Calculated properties

Within PBEsol, Mg2STe in P3m1, #156 is found to have a calculated E_g (direct) of 1.372 eV.
Within r²SCAN-L, A15 Nb3Sn is found to have a formation enthalpy of -0.17 eV/atom. When NbSn0.3333 (alloy, Pm-3n) is measured, the formation enthalpy is -21.59 kJ/mol (298 K, Knudsen effusion mass spectrometry at high temperature).
TaPd2Ni in P4/mmm, #123 was studied in r²SCAN+rVV10, where its magnetization M equals 0.19 μB per atom.
KAg2RhF6 in R-3, #148 (at the lattice parameters of RbAg2RhF6) was studied in TASK, where its calculated E_g (direct) equals 2.586 eV.
Tl3NbO4 in Imm2 was studied in GAM, where its m_h* (harmonic average over directions) equals 1.000 m_e.
Sc3AlN4 in R-3m, #166 (+1% biaxial strain parallel to (0001)) was studied in PBEsol on HSE06 bands with spin–orbit coupling, where its directionally averaged electron mobility at 300 K equals 654.3 cm²/Vs, its electron mobility (strain-plane average, 300 K) equals 672.4 cm²/Vs, its out-of-plane component of the electron mobility μ_n under in-plane strain (300 K) equals 618.2 cm²/Vs, its p-type carrier mobility at 300 K (orientational average) equals 416.2 cm²/Vs, its mean in-plane hole mobility at 300 K (plane of strain) equals 302.9 cm²/Vs and its hole mobility μ_h normal to the plane of strain at 300 K equals 642.8 cm²/Vs.
Within PBEsol, BaMnGe in P4/nmm, #129 (-1% biaxial strain parallel to (100)) (remark: doubtful: this method may have relaxed the cell to another structure than the given one) is found to have a mean atomic volume of 26.7 Å³ per atom. Experiment gives unstrained BaMnGe (P4/nmm) a volume of 26.93 Å³/atom (diffraction).
Within SevenNet-l3i5 (machine-learned potential), CsRbHOI in Cm, #8 is found to have a B_0 of 9 GPa.
CoInSi in P2_1/m, #11 (+3% biaxial strain parallel to (010)) was studied in PET-OMat-S (machine-learned potential), where its mean atomic volume equals 16.3 Å³ per atom.
L12 Pd3Sn in Pm-3m, #221 (+1% biaxial strain parallel to (110)) was studied in MACE-MPA-0 (machine-learned potential), where its mean atomic volume equals 16.9 Å³ per atom. Experiment gives unstrained Pd3Sn (Pm-3m) a volume of 15.61 Å³/atom (diffraction).
Within PBEsol, K2SrSnTe4 in I-42m, #121 (+0.75% uniaxial strain parallel to [100]) is found to have a mean atomic volume of 35.2 Å³ per atom.
Mo2Si3C5 in R3m, #160 was studied in vdW-DF3-opt1, where its DOS near E_F (about ±0.2 eV) equals 0.346 states/eV per atom.
Within rMS-RPBEl, face-centered cubic Pd (+0.75% biaxial strain parallel to (111)) is found to have a DOS near E_F (about ±0.2 eV) of 2.129 states/eV per atom, a mean Fermi speed of 3.008 10⁵ m/s, a free-carrier plasma energy averaged over all directions of 7.355 eV, an ab-plane unscreened plasma frequency of 7.259 eV, a c-axis Drude plasma frequency of 7.543 eV and an orientation-averaged ρλ product of 4.351 10⁻¹⁶ Ω m². When unstrained Pd (Fm-3m) is measured, the plasma energy is 5.46 eV (Drude fit by eye to infrared optical constants) and the plasma energy is 5.67 eV (from infrared Drude fit, optical).
Ba3Hf2O7 in I4/mmm, #139 ((100) plane strained biaxially by +1.5%, remaining dimensions unchanged) was studied in PBEsol, where its static dielectric constant ε_0 equals 44.7.
LiZnSbO4 in I-4 was studied in PBEsol, where its conduction-band effective mass equals 0.39 m_e.
Within r²SCAN, Y2CrN in R-3m, #166 ((0001) plane strained biaxially by +3%, remaining dimensions unchanged) is found to have a calculated band gap of 0.00 eV.
PtPbAsO6 in P312, #149 was studied in HSE03, where its calculated band gap equals 0.00 eV.
TiV3C4 in Pm-3m, #221 was studied in r²SCAN, where its theoretical density equals 5.606 g/cm^3, its average nearest-neighbour interatomic distance equals 2.096 Å, its lattice parameter a equals 4.192 Å, its mean bond length at the Ti site for 6-fold coordination equals 2.096 Å and its mean bond length at the V site for 6-fold coordination equals 2.096 Å.
Within r²SCAN, Ba2SrB2O6 in R-3m, #166 is found to have a mean atomic volume of 15.0 Å³ per atom.
Within PBEsol, RhCu2Al in P4/mmm is found to have a mean atomic volume of 12.4 Å³ per atom.
wurtzite AlSb in P63mc (+0.75% biaxial strain in the (0001) plane) was studied in HSE06, where its calculated E_g (direct) equals 1.494 eV. As measured, unstrained AlSb (F-43m) has a smallest direct gap of 2.21 eV (298 K).
TaNb2Si6 in C222, #21 was studied in PBEsol, where its DOS near E_F (about ±0.2 eV) equals 0.381 states/eV per atom, its Hill shear modulus equals 150.6 GPa, its modulus of elasticity (Hill average) equals 357.8 GPa, its Poisson's ratio from the Hill-averaged bulk and shear moduli equals 0.188, its v_L (polycrystal) equals 7.546 km/s and its polycrystalline shear wave velocity equals 4.679 km/s.
Within r²SCAN, ZrWMo2 in Fm-3m, #225 is found to have a lattice parameter a of 6.457 Å, a theoretical density of 11.52 g/cm^3 and an average nearest-neighbour interatomic distance of 2.796 Å.
ZrTiSi in P4/nmm, #129 was studied in HSE06, where its DOS near E_F (about ±0.4 eV) equals 0.610 states/eV per atom.